Computed values

Compound	Space group	Case	Functional	Average volume per atom [Å^3/atom]	observed
HfTiSi2	Pmc21	-	DFT-PBEsol	15.7	-
beta-Zn2P2O7	C2/m	-	DFT (r2SCAN)	10.7	Zn2P2O7 (C2/c): volume = 10.96 Å³/atom (diffraction)
SrRuN2	P4/nmm, tetragonal	-	PET-MAD-S 1.6 (machine-learned potential)	14.5	-
D023-ZrGa3	-	-	DFT (r2SCAN)	17.0	-
ScGaP2O8	P-4, tetragonal	biaxially strained by +2% in the (001) plane	PET-OMAD-S (machine-learned potential)	17.7	-
2H-WSe2	-	-	vdW-DF-cx	20.2	volume = 20.26 Å³/atom (diffraction)
InVSe4	Pmn2_1, orthorhombic	biaxially strained by +0.8% in the (001) plane	PBE+D3(BJ)	22.2	-
SnBi2Te4	I-4m2, tetragonal	-1% strain applied along the [001] axis	MACE-MPA-0 (machine-learned potential)	35.4	-